DFT results

NiRh4 (#139), (101) face, 7.9 Å thick by HSE06 (remark: doubtful: it includes the strain energy of another functional's geometry) => surface energy 2.5 J/m2
AuCo3Cu4Ru (#44) by PET-OMat-S (machine-learned potential) => formation energy 0.2 eV/atom
orthorhombic MgSiN2 (Pna21) by DSH => calculated widest gap near the Fermi level 6.464 eV, calculated gap between filled and empty levels 6.464 eV [experimental value: band gap 5.6 eV (wurtzite-type superstructure, orthorhombic, powder, X-ray absorption and emission spectroscopy)]
C4Mo2TaW (#156), (11-20) face, 5.8 Å thick by r²SCAN+SOC => work function 4.3 eV
ordered SnSe0.5Te0.5 (#26) by PBEsol => bulk modulus 32 GPa
AlMo2W3 (#8) by PBEsol => bulk modulus 260 GPa
CsVN2 (Fd-3m) by MACE-MPA-0 (machine-learned potential) => formation energy -0.8 eV/atom
S6TaW2 (#8), neutral sulfur vacancy defect (site 4 of 6), 27 atoms per supercell, pure elements as reference by r²SCAN+D3(BJ)-ATM => formation energy 3.5 eV
AlMnV4 (#123), (110) face, 8.4 Å thick by HSEsol (remark: doubtful: it includes the strain energy of another functional's geometry) => surface energy 2.7 J/m2
C2N3VZr4 (#44), neutral zirconium vacancy defect (site 3 of 4), 30 atoms per supercell, pure elements as reference by vdW-DF2 (remark: doubtful: it includes the strain energy of another functional's geometry) => formation energy 2.6 eV
ordered In0.2Ga0.8P0.4As0.6 (#119), neutral antisite phosphorus on the gallium sublattice (next to 4 As), supercell of 50 atoms by GW (G0W0 from PBEsol) => calculated widest gap near the Fermi level 0.645 eV, calculated gap between filled and empty levels 0.483 eV
IO6PtRb (#149), neutral oxygen vacancy defect, supercell of 27 atoms by SOGGA => calculated gap between filled and empty levels 0.847 eV
ilmenite LN, lanthanum at the niobium position, 1 of 8 replaced by HSE06 => calculated widest gap near the Fermi level 5.113 eV, calculated gap between filled and empty levels 5.113 eV [experimental value: undoped LiNbO3 (R3c): optical gap 3.7 eV (298 K)]
SnGe6Si9 (Pm) by B3LYP => calculated widest gap near the Fermi level 1.167 eV, calculated gap between filled and empty levels 1.167 eV
YMoO3 (Pnma), (100) surface, 8.8 Å film by HSE06 (remark: not the ground state) => ionization potential 3.9 eV
Cs2KRhCl6 (Fm-3m), (110) surface, 7.4 Å film by HISS+SOC => calculated smallest direct gap 4.280 eV
caesium hexafluorotitanate (#225) by optB88-vdW => calculated band gap 5.2 eV
HT-GePtTi (#62), (010) face, 3.9 Å thick by HSE06 => density of states within about 0.2 eV of the Fermi level 0.650 states/eV per atom
γ-trititanium pentoxide, bismuth at the titanium position (site 1 of 2), 1 of 12 replaced by PBEsol => density of states within about 0.4 eV of the Fermi level 0.529 states/eV per atom
BiTi (#129) by r²SCAN+D3(BJ) => density of states within about 0.2 eV of the Fermi level 0.697 states/eV per atom, mean Fermi velocity 4.573 10⁵ m/s
Pt3W (#194), tantalum at the tungsten position, 1 of 6 replaced by MS1 (remark: doubtful: it includes the strain energy of another functional's geometry) => substitution energy -2.0 eV
BiHf2NaO6 (#12), niobium at the hafnium position, 1 of 6 replaced by PBEsol => net spin moment of the cell 1 μB
O6PbSc2Zr (#31) by HSE06 => lattice constant a 7.904 Å, lattice constant b 5.776 Å, lattice constant c 5.462 Å
In2O6TiZn (#146), neutral indium vacancy defect (site 2 of 2), supercell of 40 atoms by HSE06 => mean outward shift of the defect site's first shell of neighbours 0.176 Å, largest shift of a host atom 0.459 Å
CrO4Ru (#65) by MACE-MPA-0 (machine-learned potential) => volume 11 Å³/atom
Fe4NiPt, (110) surface slab, thickness t ≈ 8 Å (ordered-cell indices), Cu substitution at the outermost Fe sites by PBEsol => magnetic moment 1.1 μB/atom
ordered ZrPdCuGa0.5Al0.5 (#115), neutral antisite palladium on the gallium sublattice, supercell of 32 atoms by BEEF-vdW => density of states within about 0.4 eV of the Fermi level 0.505 states/eV per atom
4H-tin(IV) sulfide (#186), chromium at the tin position, 1 of 8 replaced by DD-r²SCANH (remark: doubtful) => net spin moment of the cell 2 μB
FeIr2Pd (#160), (11-20) face, 6.7 Å thick by HSE06 => work function 4.6 eV
Co3Ni (#166) by HSE03 => magnetic moment 1.6 μB/atom
Rb2AgBiCl6 (I4/m), (100) surface, 14.6 Å film by r²SCAN => calculated smallest direct gap 2.523 eV
CoAl2Si2 (C2/m) by HSE06 => density of states within about 0.2 eV of the Fermi level 0.230 states/eV per atom